Calculated properties

rhombohedral Cr2(SO4)3 (R-3) by PBE+U (remark: in its own antiferromagnetic order) -> net magnetization 0.00 Bohr magnetons per atom
Tl2Ba2CaCu2O8 (I4/mmm) by LAK (remark: in its own antiferromagnetic order) -> net magnetization 0.00 Bohr magnetons per atom
hexagonal Y5Pb3 (P6_3/mcm) by B3LYP -> net magnetization 0.00 Bohr magnetons per atom
skutterudite CeFe4P12 by r2SCAN0 -> net magnetization 0.00 Bohr magnetons per atom
rhombohedral Bi2MnTe4 (R-3m) by RPBE (remark: it relaxed far from the starting structure; in its own antiferromagnetic order) -> net magnetization 0.00 Bohr magnetons per atom
Sc5Sn3 (P63/mcm) by optB86b-vdW -> net magnetization 0.00 Bohr magnetons per atom
cubic Ni2ZrAl (Fm-3m) by r2SCAN+D4 -> net magnetization 0.00 Bohr magnetons per atom
GdPt2 (Fd-3m) by r2SCANh -> net magnetization 2.38 Bohr magnetons per atom; vs experiment: saturation moment per atom = 2.26 μB
Sc2Al (P63/mmc) by r2SCAN+D4 -> net magnetization 0.26 Bohr magnetons per atom
hexagonal Mn2Mo3O8 (P6_3mc) by revPBE+D3 (remark: D3 may have made this false) -> net magnetization 0.00 Bohr magnetons per atom
rhombohedral CoTiO3 (R-3) by revTPSS (remark: in its own antiferromagnetic order) -> net magnetization 0.00 Bohr magnetons per atom
CuV2S4 (Fd-3m) by revPBE (remark: in its own antiferromagnetic order) -> net magnetization 0.00 Bohr magnetons per atom
Mn3Si (Fm-3m) by revPBE+D3 (remark: in its own antiferromagnetic order) -> net magnetization 0.00 Bohr magnetons per atom
Co2TiSi (Fm-3m) by BEEF-vdW -> net magnetization 0.50 Bohr magnetons per atom; vs experiment: saturation moment per atom = 0.49 μB (L2_1 Heusler, 5 K, SQUID magnetometry)
cubic CeB6 (Pm-3m) by RPBE (remark: in its own antiferromagnetic order) -> net magnetization 0.00 Bohr magnetons per atom
perovskite KCoF3 (Pm-3m) by hybrid DFT (HSE06) (remark: in its own antiferromagnetic order) -> net magnetization 0.00 Bohr magnetons per atom
cubic LaV2Al20 (Fd-3m) by DFT (PBEsol) -> net magnetization 0.00 Bohr magnetons per atom
hexagonal NbCo3 (P6_3mc) by DFT (PBE) -> net magnetization 0.56 Bohr magnetons per atom; vs experiment: NbCo3 (C15, Fd-3m): saturation moment per atom = 0.128 μB
hexagonal LuCo3B2 (P6/mmm) by vdW-DF2 -> net magnetization 0.00 Bohr magnetons per atom
hexagonal Nd3Ni13B2 (P6/mmm) by DFT (PBE) (remark: in its own antiferromagnetic order; 4f moments left out) -> net magnetization 0.00 Bohr magnetons per atom; vs experiment: Nd3Ni13B2 (phase not stated): saturation moment per atom = 0.381 μB (4.2 K, at 9 T)
CeSn3 (Pm-3m) by hybrid DFT (HSE06) -> net magnetization 0.26 Bohr magnetons per atom
L12 ThRh3 by BLYP -> net magnetization 0.00 Bohr magnetons per atom
orthorhombic GdScO3 (Pnma) by DFT (PBE) (remark: in its own antiferromagnetic order) -> net magnetization 0.00 Bohr magnetons per atom
L12 FePd3 by DFT (PBE) -> net magnetization 1.08 Bohr magnetons per atom; vs experiment: saturation moment per atom = 1.147 μB (experimental moment per unit cell)
Cr5Si3 (I4/mcm) by optB86b-vdW -> net magnetization 0.00 Bohr magnetons per atom
orthorhombic GdSi (Pnma) by revPBE+D3 (remark: in its own antiferromagnetic order) -> net magnetization 0.00 Bohr magnetons per atom; vs experiment: saturation moment per atom = 3.65 μB (single crystal, in a saturating field, 4.2 K, pulsed-field magnetization up to 40 T)
full-Heusler Ru2VGe by r2SCAN0 (remark: in its own antiferromagnetic order) -> net magnetization 0.00 Bohr magnetons per atom
CrAs (Pnma) by RPBE (remark: in its own antiferromagnetic order) -> net magnetization 0.00 Bohr magnetons per atom; vs experiment: CrAs (zincblende, F-43m): saturation moment per atom = 1.5 μB (film, 300 K, epitaxial on GaAs(001), field in plane, SQUID magnetometry)
monoclinic Bi3FeMo2O12 by BLYP (remark: in its own antiferromagnetic order) -> net magnetization 0.00 Bohr magnetons per atom
orthorhombic GdScS3 (Pnma) by DFT-LDA (remark: in its own antiferromagnetic order) -> net magnetization 0.00 Bohr magnetons per atom
tetragonal NiTa2O6 (P4_2/mnm) by optB86b-vdW (remark: in its own antiferromagnetic order) -> net magnetization 0.00 Bohr magnetons per atom
pyrite-type RhSe2 by BEEF-vdW -> net magnetization 0.00 Bohr magnetons per atom